First-principles data

At the r²SCAN level, magnesium molybdenum oxide (Mg$_2$MoO$_5$) [Cmcm, no. 63] (external pressure of 5 GPa) shows a calculated direct gap E$_g$,dir of 2.396 eV.
At the MN12-SX level, LaAuO2 [Pnnm] (+1.5% biaxial strain in the (010) plane, other dimensions held) shows a calculated direct gap E$_g$,dir of 3.533 eV.
According to r2SCAN-L, orthorhombic mercury(II) oxide has a calculated direct gap E$_g$,dir of 1.540 eV.
According to AK13, beryllium magnesium sulfide (BeMg$_3$S$_4$) [P-43m, no. 215] has a calculated direct gap E$_g$,dir of 5.761 eV.
At the r2SCANh level, TiHf$_2$S$_4$Se$_2$ [P3m1, no. 156] shows a calculated direct gap E$_g$,dir of 0.801 eV.
At the WC level, Mg2FeH6 [Fm-3m] (+4.5% shear strain between [110] and [001]) shows a calculated direct gap E$_g$,dir of 1.802 eV.
At the GW (G0W0@PBEsol) level, hexagonal WO3 [P6/mmm] (+2.25% shear strain between [1-100] and [0001]) shows a calculated direct gap E$_g$,dir of 2.148 eV. In the lab, unstrained WO3 (P21/c) shows a smallest direct gap of 3.5 eV (direct optical gap, photoelectrochemical).
At the r²SCAN level, magnesium cadmium sulfide (MgCdS$_2$) [P3m1, no. 156] (under biaxial strain of +1% in the (10-10) plane) shows a calculated direct gap E$_g$,dir of 2.406 eV.
At the GGA-PBEsol level, Al$_5$B$_2$P$_2$As$_5$ [R3m, no. 160] shows a calculated direct gap E$_g$,dir of 0.302 eV.
At the B3LYP level, CuNbO3 [C2/m] shows a calculated direct gap E$_g$,dir of 2.652 eV. When CuNbO3 (C2/m) is measured, the smallest direct gap is 2.09 eV (powder, diffuse reflectance).
According to BEEF-vdW, PtHf$_2$Se$_3$Te$_3$ [Cm, no. 8] (-0.8% uniaxial strain parallel to [100]) has a calculated direct gap E$_g$,dir of 0.399 eV.
At the HSE level, FrKNaBi intermetallic [P-3m1, no. 164] (lattice parameters set to FrKNaSb values) shows a calculated direct gap E$_g$,dir of 0.290 eV, a G$_{VRH}$ of 7.01 GPa, a modulus of elasticity (Hill average) of 17.23 GPa, an elastic stiffness c11 of 28.82 GPa, an elastic stiffness c12 of 9.02 GPa and an elastic stiffness c13 of 6.94 GPa.
At the sX-LDA level, sodium lithium scandium sulfide (NaLiSc$_2$S$_4$) [P3m1, no. 156] (under biaxial strain of -4.5% in the (0001) plane) shows a calculated direct gap E$_g$,dir of 2.789 eV.
At the evGW0@r2SCAN level, In3AlP3As [Amm2] shows a calculated direct gap E$_g$,dir of 1.542 eV.
According to HSE, copper scandium aluminum oxide (CuSc$_2$AlO$_5$) [P3m1, no. 156] (lattice parameters set to CuGa$_2$AlO$_5$ values) has a calculated direct gap E$_g$,dir of 1.690 eV.
At the r2SCAN+D3(BJ) level, Sn2TiS2Se4 [P3m1] shows a calculated direct gap E$_g$,dir of 0.410 eV.
According to HSE06+D3(BJ), C18H8N4O2 [C2/m] has a calculated direct gap E$_g$,dir of 2.874 eV.
At the TASK level, rubidium magnesium hydride (Rb$_2$MgH$_4$) [I4/mmm, no. 139] shows a calculated direct gap E$_g$,dir of 6.067 eV.
According to GGA-PBEsol, α-UH2O4 (+3% isotropic strain within the (100) plane) has a calculated direct gap E$_g$,dir of 1.935 eV.
At the HSE level, KRbCl$_2$F$_{12}$ [R-3, no. 148] shows a calculated direct gap E$_g$,dir of 4.669 eV.
At the GW (G0W0@HSE06) level, CaS$_2$C$_2$O$_6$F$_6$ [R-3, no. 148] (under biaxial strain of -2.4% in the (0001) plane) shows a calculated direct gap E$_g$,dir of 11.04 eV.
At the SOGGA level, C$_{16}$H$_{12}$N$_8$Se$_2$ [P-1, no. 2] (external pressure of 3 GPa) shows a calculated direct gap E$_g$,dir of 1.822 eV.
At the r2SCAN+D3(BJ)-ATM+SOC level, C$_6$F$_4$I$_2$ [P2$_1$/c, no. 14] (external pressure of 0.5 GPa) shows a calculated direct gap E$_g$,dir of 3.215 eV.
According to GAM, GaLiGeSe$_4$ [I-4, no. 82] has a calculated direct gap E$_g$,dir of 1.807 eV.
At the HSE06+D3(BJ) level, C$_5$F$_2$BrI$_2$N [P2$_1$/c, no. 14] (lattice parameters set to C$_5$H$_2$BrI$_2$N values) shows a calculated direct gap E$_g$,dir of 3.706 eV.
According to PBEsol+D3(BJ), C8O4Te2 [Pnnm] has a calculated direct gap E$_g$,dir of 0.960 eV.
At the HSEsol level, potassium sodium strontium chloride (KNaSr$_2$Cl$_6$) [R3, no. 146] (+0.75% uniaxial strain parallel to [11-20]) shows a calculated direct gap E$_g$,dir of 6.506 eV.
At the LAK level, orthorhombic magnesium silicon nitride (external pressure of 6 GPa) shows a calculated direct gap E$_g$,dir of 5.920 eV. Experimentally, MgSiN2 (Pna21) has a smallest direct gap of 6.35 eV (film, optical transmittance).
At the LDA level, gold rhodium oxide (AuRhO$_2$) [P6$_3$/mmc, no. 194] shows a calculated direct gap E$_g$,dir of 1.042 eV.
According to rVV10, Sb$_2$Se$_2$Te [R-3m, no. 166] (+1% uniaxial strain parallel to [11-20]) (remark: doubtful: the gap is so narrow that the bands may be crossed or inverted) has a calculated direct gap E$_g$,dir of 0.116 eV.
At the HSE level, mercury lead selenide (HgPbSe$_2$) [P-4m2, no. 115] shows a calculated direct gap E$_g$,dir of 1.321 eV.
According to GW (G0W0@r2SCAN), La4PtO8 [Cmmm] has a calculated direct gap E$_g$,dir of 3.368 eV.